cubic SiGe7 in P-43m, #215 was studied in DFT-HSE06 (remark: doubtful: the step to a band edge, which was taken from another method's bands, may not hold here), where its theoretical direct band gap equals 0.985 eV. Within HSE06@PBE, trigonal InAlN2 in P3m1, #156 (under biaxial strain of +1% in the (0001) plane) is found to have a theoretical direct band gap of 2.066 eV. In the lab, Al0.5In0.5N (alloy, wurtzite, P63mc) shows an optical gap of 2.56 eV (film, sputtered on sapphire, degenerate n-type 10^20-10^21 cm-3, Burstein-Moss shifted). tetragonal Ca2ZnAs2 in I4/mmm, #139 was studied in PBE+D3(BJ), where its theoretical direct band gap equals 0.807 eV. Within DFT (LDA), B-tantalum pentoxide in C2/c, #15 is found to have a theoretical direct band gap of 3.244 eV. Measurements on Ta2O5 (Amm2) find a band gap of 4.0 eV (powder, diffuse reflectance). Within DFT-HSE06, NiAs-type manganese selenide in P63/mmc, #194 is found to have a theoretical direct band gap of 2.494 eV and a maximum site-projected spin moment of 4.404 Bohr magnetons. Measurements on MnSe (F-43m) find a band gap of 3.4 eV (film). Within DFT-HSE06, monoclinic arsenic trisulfide in C2/m, #12 (cell parameters taken from As2Se3) is found to have a theoretical direct band gap of 1.357 eV. When unstrained As2S3 (phase not stated) is measured, the smallest direct gap is 2.8 eV (single crystal, absorption). trigonal BaMg2Bi2 in P-3m1, #164 was studied in PBE0, where its theoretical direct band gap equals 1.643 eV. CuAu-ordered Ga2AsP (under biaxial strain of +2% in the (001) plane) was studied in PBE0@PBE, where its theoretical direct band gap equals 1.913 eV. Experiment gives GaP0.5As0.5 (alloy, F-43m) a smallest direct gap of 2.04 eV (polycrystal, 1e+17 carriers per cm³, 300 K, electroreflectance). rhombohedral Cd7S4Se3 in R3m, #160 was studied in B3LYP, where its theoretical direct band gap equals 1.819 eV. monoclinic KCuH2O2 in C2, #5 was studied in r2SCAN+D3(BJ), where its theoretical direct band gap equals 2.812 eV. Within PBE0@PBE, a freestanding sheet of zirconium disulfide (+1.5% uniaxial strain along the shortest lattice vector, other dimensions fixed) is found to have a theoretical direct band gap of 3.462 eV. Within LAK, hexagonal tungsten sulfoselenide in P-6m2, #187 (uniaxially strained by -2.25% along [11-20]) is found to have a theoretical direct band gap of 1.858 eV. As measured, WSeS (alloy, P63/mmc) has an optical gap of 1.77 eV (1 layer, micro-photoluminescence peak). monoclinic LiAuI4 in P21/c, #14 (ε_biax = +1.5% in the (001) plane, all other strains zero) was studied in PBE+D3(BJ), where its theoretical direct band gap equals 0.608 eV. Within GLLB-SC, trigonal Ga3PAs2 in P3m1, #156 (uniaxially strained by -3% along [1-100]) is found to have a theoretical direct band gap of 1.320 eV. A freestanding sheet of In6TeS5 was studied in r2SCAN+rVV10, where its theoretical direct band gap equals 2.456 eV. Within DFT-PBE, orthorhombic Ba3HfPb2O9 in Amm2, #38 is found to have a theoretical direct band gap of 0.677 eV. rhombohedral Pb2SeTe in R-3m, #166 (at a pressure of 1 GPa) was studied in WC, where its theoretical direct band gap equals 0.334 eV. Measurements on PbSe0.5Te0.5 (alloy, Fm-3m) at ambient pressure find a band gap of 0.3 eV (300 K, optical gap). SnTe in P63/mmc was studied in optB86b-vdW, where its theoretical direct band gap equals 0.482 eV. Experimentally, SnTe (Fm-3m) has a band gap of 0.18 eV. Within GW (G₀W₀@PBE), rhombohedral alumina in R3m, #160 is found to have a theoretical direct band gap of 6.374 eV. Experiment gives Al2O3 (R-3c) a band gap of 8.8 eV. Within DFT-r2SCAN, spinel MgRh2O4 is found to have a theoretical direct band gap of 1.589 eV. orthorhombic HfZrSe4 in Pmmn, #59 was studied in PBE0, where its theoretical direct band gap equals 1.708 eV. sanmartinite (zinc tungstate) (uniaxially strained by +2% along [010]) was studied in DFT-PBE, where its theoretical direct band gap equals 2.850 eV. Within DFT-PBEsol, cubic zinc sulfate in F-43m, #216 (at a pressure of 4.5 GPa) is found to have a theoretical direct band gap of 4.804 eV. Within DFT-PBE, GaAlPSb in I212121 (+3.6% shear strain between [100] and [001]) is found to have a theoretical direct band gap of 0.359 eV.